DFT results

Crystal, Space group, System, observed, Functional, Remark, Result
Si2Te, Cmcm, at 4 GPa, -, rVV10, without LO-TO splitting, ω_max(Γ) 498 cm⁻¹
cristobalite-type boron arsenate, -, +2.4% biaxial strain in the (110) plane, -, RS-DDH, -, calculated band-gap energy 8.17 eV
LiYPdGe, F-43m, -, -, DFT (r2SCAN), -, enthalpy of formation -0.79 eV/atom
Ta2WVC2, "Pm, No. 6", -, -, DFT-PBEsol, -, DOS within ~0.2 eV of E_F 0.402 states/eV per atom; Voigt–Reuss–Hill shear modulus 150.4 GPa; Hill Young's modulus E_H 381.4 GPa; intraband plasma frequency ω_p (isotropic average) 4.220 eV; direction-averaged resistivity scaling figure of merit (ρ_0λ) 13.70 10⁻¹⁶ Ω m²; ν_VRH 0.268
6H-SiC, P63mc, +1.6% biaxial strain in the (0001) plane, "unstrained SiC (6H, P63mc): a = 3.08, c = 15.1 Å (300 K), density 3.21 g/cm³", DFT (r2SCAN), -, a-axis lattice constant 3.127 angstrom; length of lattice vector c 15.06 angstrom; volumetric mass density 3.132 g/cm3; avg. NN distance r_NN 1.892 angstrom; shortest C–X distance (X in the first shell) 1.890 angstrom; maximum distance from C to its first-shell neighbors 1.910 angstrom
TaO, R-3m, at 4 GPa, TaO (Fm-3m) at ambient pressure: volume 10.50 Å³/atom (diffraction), HISS, -, volume per atom 10.6 Å^3/atom
MgScPtAu, "F-43m, No. 216", -, -, r2SCAN-L, -, DOS within ~0.2 eV of E_F 0.519 states/eV per atom; average Fermi velocity 7.577 10⁵ m/s
A15 V3Sn, -, -, -, PBEsol+DMFT, -, highest long-lived on-site d-electron moment in the paramagnetic (PM) phase 0.401 Bohr magnetons; largest instantaneous d-shell magnetic moment 1.959 Bohr magnetons; quasiparticle mass renormalization 1.435
Li3NbS4, "P-43m, No. 215", -, -, DFT-PBEsol, doubtful: two programs disagree under PBEsol, lattice thermal conductivity (κ_xx + κ_yy + κ_zz)/3 at 300 K 1.930 W/(m·K); average κ_L at 300 K (isotopically pure) 1.930 W/(m·K)
Ta3Mo5, "P4/mmm, No. 123", -, -, PET-MAD-S 1.6 (machine-learned potential), -, lowest optical phonon frequency at Γ (imaginary shown as negative) 64.03 cm⁻¹
KNaHgF6, "P312, No. 149", -, -, DFT-PBEsol, -, bulk modulus B 21 GPa
BaSrCa2Zn, P4/mmm, -, -, DFT (LDA), -, DOS within ~0.2 eV of E_F 1.313 states/eV per atom
Pb3SiO8, "Cmmm, No. 65", -, -, DFT-PBEsol, -, bulk modulus B 156 GPa
YPdCd4, "F-43m, No. 216", -, -, PET-MAD-S 1.6 (machine-learned potential), -, volume per atom 20.9 Å^3/atom
GeSi9C2, "Pmm2, No. 25", -, -, DFT (LDA), doubtful: it includes the strain energy of another functional's geometry, enthalpy of formation 0.21 eV/atom
FeGe2 (iron digermanide), "I4/mcm, No. 140", -2.4% uniaxial strain along [001], -, PET-OMat-S (machine-learned potential), -, lowest optical phonon frequency at Γ (imaginary shown as negative) 138.1 cm⁻¹
Co2PtGa3, "P4/mmm, No. 123", -, -, DFT (r2SCAN), -, DOS within ~0.4 eV of E_F 0.356 states/eV per atom; maximum phonon frequency at Γ (simulation cell) 280.3 cm⁻¹
AgAuBi2O4, "C2/m, No. 12", -, -, DFT (r2SCAN), -, direction-averaged optical dielectric constant 5.956; polarization-averaged long-wavelength refractive index 2.441
W4Se3STe4, "Cm, No. 8", -, -, rVV10, -, volume per atom 24.1 Å^3/atom
AgSbAs2, "I-42d, No. 122", -, -, DFT (r2SCAN), -, volumetric mass density 5.758 g/cm3; avg. NN distance r_NN 2.594 angstrom; a-axis lattice constant 6.080 angstrom; length of lattice vector c 11.84 angstrom; average distance from the Ag site to its 4 nearest neighbors 2.578 angstrom
Ba2Ta2O7, "C2/m, No. 12", -, -, HSE03+SOC, -, volume per atom 19.8 Å^3/atom
RbNaAuAs, "Ama2, No. 40", -, -, hybrid DFT (HSE06), -, calculated minimum direct energy gap 1.634 eV
LiTlMoF6, P312, -, -, PBEsol+SOC, -, magnetic moment per atom 0.22 μB per atom
PtNi, "R-3m, No. 166", +1% biaxial strain in the (11-20) plane, "unstrained Ni0.5Pt0.5 (alloy, Fm-3m): ordered moment 0.28 μB (for Ni, magnetic diffuse neutron scattering)", LDA+SOC, -, DOS within ~0.2 eV of E_F 1.655 states/eV per atom; largest on-site spin moment 0.700 Bohr magnetons; maximum absolute m_orb over all atomic sites 0.068 Bohr magnetons
Sc2Te2Se, "Cc, No. 9", -, -, revTPSS, -, volume per atom 28.0 Å^3/atom
Ga3Al2Bi3Sb2, "C2, No. 5", +2.4% biaxial strain in the (001) plane, -, SevenNet-l3i5 (machine-learned potential), -, lowest optical phonon frequency at Γ (imaginary shown as negative) 48.27 cm⁻¹
Mg2ZnCd3Se3Te3, "Cm, No. 8", -, -, rMS-RPBEl, -, hole effective mass (harmonic mean over directions) 0.270 mₑ; enthalpy of mixing ΔH_mix from the R3m end members MgCdSeTe and ZnCdSeTe 0.482 meV per atom
NbNi2Si3, "P-4m2, No. 115", -, -, DFT-PBEsol, -, enthalpy of formation -0.42 eV/atom
Zr3W3Ge2Si, "P-62m, No. 189", -, -, hybrid DFT (HSE06), -, lowest optical phonon frequency at Γ (imaginary shown as negative) 97.18 cm⁻¹
PtNiCuRu, "Pmmm, No. 47", -, -, HSEsol, -, calculated band-gap energy 0.00 eV
AgCd2InS4, "I-42m, No. 121", -4.5% biaxial strain in the (001) plane, -, DFT-PBEsol, -, volume per atom 23.6 Å^3/atom
CuBiTiS4, "Imma, No. 74", on the lattice of CuBiHfS4, -, hybrid DFT (HSE06), -, calculated minimum direct energy gap 0.848 eV